First-principles data

[optB88-vdW//rev-vdW-DF2] reaction SiBr* → Br* + Si* on Si/Ti-terminated C54-TiSi2(131) (axes a < b < c) (remark: the same calculation in rev-vdW-DF2 missed its lab check): intrinsic activation energy of the surface step, from the adsorbed reactant = 0.13 eV
[scalar-relativistic LDA] an isolated pair of neutral In and Re atoms, lowest electronic state found, relative to the separate atoms (remark: not checked against measurements): interatomic potential energy U(r) at r = 0.9 Å = 438.3 eV, interatomic potential energy U(r) at r = 1 Å = 274.0 eV
[HSE06 (as a correction to r2SCAN forces)] bixbyite In2O3: a-axis length = 10.151 Å; vs measured: a = 10.117 Å (cubic bixbyite)
[ωB97M-V//PBE0-D3(BJ) in PySCF] gas-phase reaction GeMe3(GeH3) → GeMe3 + GeH3: BDE_298 = 295.4 kJ/mol
[r2SCAN] beta-Si3N4, complex of substitutional carbon on the silicon site and a nitrogen vacancy defect (CSi–VN), q = +1, N site (3 × Si, 1.73 Å) (remark: the vacancy's electrons may be shared out unevenly): mean Bader charge on 2 N atoms at 3.0 Å from the defect centre = -2.30 e, mean Bader charge on 2 N atoms at 3.1 Å from the defect centre = -2.30 e, mean Bader charge on 2 Si atoms at 3.2 Å from the defect centre = 3.07 e, mean Bader charge on 2 Si atoms at 3.4 Å from the defect centre = 3.07 e, mean Bader charge on 2 N atoms at 3.7 Å from the defect centre = -2.30 e
[ωB97X-D3(BJ)] gaseous VCl3(SH)⁺, singlet, cation of: trichloro(sulfanyl)vanadium: zero-point energy EZP = 0.396 eV, lowest harmonic vibrational frequency = 131 1/cm, max. harmonic vib. freq. = 2668 1/cm
[r2SCAN] a-InGaZnO (In:Ga:Zn = 2:1:3), Zn atom (bonded to 4 O; to 5 O without the defect; 2.02 Å from the defect) at an O vacancy (charge 0; the missing O was bonded to 1 In, 2 Ga and 1 Zn; nearest metals Ga at 1.5 Å, In at 1.9 Å, Zn at 2.0 Å, Ga at 2.4 Å and In at 3.2 Å) (remark: such values missed their lab check; a learned potential made the glass): nuclear quadrupole coupling constant C_Q of ⁶⁷Zn = 13.1 MHz, electric-field-gradient (EFG) asymmetry η = 0.25
[r2SCAN+rVV10] pristine cobalt (0001) substrate, surface Co atom (bonded to H and 9 Co, and to As of the adsorbate; 0.1 Å above the adsorbate-free surface's top heavy atom) beside reacted AsH3 (split into As (on Co) and 3 × H (on Co)), adsorbed at an areal density of 1.19/nm² (remark: other products may be lower): d_Co-H = 1.74 Å, minimum Co–Co bond length = 2.46 Å, upper end of the Co–Co bond-length range = 2.50 Å, substrate–adsorbate bond distance d(Co–As) = 2.43 Å
[r2SCAN ΔSCF on r2SCAN+rVV10 geometries] bare Mo(110), Si atom (in SiH; bonded to H, and to 3 Mo of the surface; one of 2 alike) of the adsorbed product of the step Si2H6 → SiH3* + SiH3*, coverage 0.89 per nm² (remark: not checked against measurements; the product may have lower forms): Si 2p3/2 XPS chemical shift vs. Si bonded to 3 H and Si in Si2H6 vapor with the adsorbate-free substrate's work function added = -2.19 eV, initial-state Si 2p3/2 CLS vs Si bonded to 3 H and Si in Si2H6(g), with the adsorbate-free surface work function Φ added = 1.01 eV, core-hole screening contribution to the Si 2p3/2 XPS shift from Si coordinated to 3 H and Si in Si2H6 vapor with the pre-adsorption surface work function added = -3.20 eV
[r2SCAN] low-density amorphous InGaZnO4 (5.24 g/cm³), O atom (bonded to 2 Ga and 1 Zn; 2.91 Å from the defect) at an O vacancy holding one H (charge +1; as H on metal; the missing O was bonded to 2 In and 1 Zn; nearest metals In at 2.0 Å, In at 2.1 Å, Zn at 2.2 Å, Zn at 3.1 Å and Ga at 3.2 Å) (remark: such values missed their lab check; a learned potential made the glass; the sign means little, as η is near 1): ¹⁷O quadrupolar coupling constant C_Q = 3.50 MHz, electric-field-gradient (EFG) asymmetry η = 0.96
[optB88-vdW//rev-vdW-DF2] the reaction SiHCl3* → SiHCl2* + Cl* on Ru(0001) (remark: not checked against measurements): energy of reaction with all species adsorbed separately = -2.57 eV
[PBEsol on HSE06 geometries] 4H-SiC, substitutional chlorine on the carbon site (ClC), 4H polytype, charge +2, spin 1/2, on the hexagonal site of C, about Cs symmetry, nucleus: C with 4 Si at 1.83 to 1.91 Å, 1.83 Å from the atom with the most spin: ¹³C Fermi contact term a = 24.1 MHz, b(¹³C) (where A∥ = a + 2b) = 1.36 MHz, ∫(ρ↑ − ρ↓) dV over the atom's Voronoi cell = 0.027 electrons